DFT-PBEsol predicts that CaSnZr2O6 [#123] has a cell volume per atom of 14 Å^3/atom.
WC predicts that La2O2Se [P-3m1] has a cell volume per atom of 20 Å^3/atom. Measurements on it find a volume of 20.44 Å³/atom (diffraction).
DFT-PBE gives Rb4P3Br3 [#8] a cell volume per atom of 47 Å^3/atom.
MACE-MPA-0 (machine-learned potential) gives Cu3Sn [#194] (-1.5% uniaxial strain along [1-100]) a cell volume per atom of 14 Å^3/atom. When unstrained Cu3Sn (Cmcm) is measured, the volume is 14.29 Å³/atom (293 K, diffraction).
vdW-DF gives BiCuSeO [#129] (-1% biaxial strain in the (110) plane) a cell volume per atom of 19 Å^3/atom.
SevenNet-0 (machine-learned potential) gives Ru2Co2NiSi10 [#160] a cell volume per atom of 14 Å^3/atom.
MACE-MPA-0+D3(BJ) (machine-learned potential) gives mercury(I) tellurite [#28] a cell volume per atom of 21 Å^3/atom. Measurements on Hg2TeO3 (Pma2) find a volume of 19.69 Å³/atom (diffraction).
DFT-PBEsol gives Pt2GeSi [#123] a cell volume per atom of 15 Å^3/atom.
MACE-MPA-0 (machine-learned potential) gives CsLiZnF4 [#123] a cell volume per atom of 17 Å^3/atom.
DFT-PBEsol predicts that MgZnO2 [#166] (-0.75% biaxial strain in the (0001) plane) has a cell volume per atom of 10 Å^3/atom.
DFT-PBE predicts that Cd2NF [#164] has a cell volume per atom of 15 Å^3/atom.
PET-MAD-S 1.6 (machine-learned potential) predicts that CaTi2O5 [#59] (at 10 GPa) (remark: doubtful: it relaxed to a cell whose proportions differ from the given one's by over 8%) has a cell volume per atom of 11 Å^3/atom.
DFT (LDA) gives AuAlSTe [#160] a cell volume per atom of 24 Å^3/atom.
MACE-MPA-0+D3(BJ) (machine-learned potential) gives Ba2TiSnO6 [Fm-3m] a cell volume per atom of 13 Å^3/atom.
PBE+D3(BJ) gives Ga4Te3Se [#156] a cell volume per atom of 29 Å^3/atom.
SevenNet-0 (machine-learned potential) gives In2Ag4Cl5Br [#156] (+1% biaxial strain in the (10-10) plane) a cell volume per atom of 32 Å^3/atom.
DFT-r2SCAN predicts that bct tin [#139] (-2.4% uniaxial strain along [100]) has a cell volume per atom of 27 Å^3/atom. As measured, unstrained Sn (I4/mmm) has a volume of 29.51 Å³/atom (diffraction).
DFT (LDA) predicts that ruthenium diselenide [#58] has a cell volume per atom of 18 Å^3/atom. Experimentally, RuSe2 (Pa-3) has a volume of 17.41 Å³/atom (diffraction).
LDA+SOC gives Fe7Ir [#187] (at 4 GPa) a cell volume per atom of 10 Å^3/atom.
PET-OMAD-S+D3(BJ) (machine-learned potential) predicts that KBiHf2O6 [#25] (at 2.5 GPa) has a cell volume per atom of 13 Å^3/atom.
MACE-MPA-0 (machine-learned potential) predicts that Al4Sb3P [#215] has a cell volume per atom of 27 Å^3/atom.
PET-MAD-S 1.6 (machine-learned potential) gives AgGaSiO4 [I212121] (at 3 GPa) a cell volume per atom of 12 Å^3/atom.
GFN1-xTB (tight binding) predicts that B4N3As [Pmm2] (+1% biaxial strain in the (100) plane) has a cell volume per atom of 8 Å^3/atom.
r2SCAN+SOC gives ThBi2 [#129] (at 1 GPa) a cell volume per atom of 32 Å^3/atom. When ThBi2 (P4/nmm) at ambient pressure is measured, the volume is 31.27 Å³/atom (diffraction).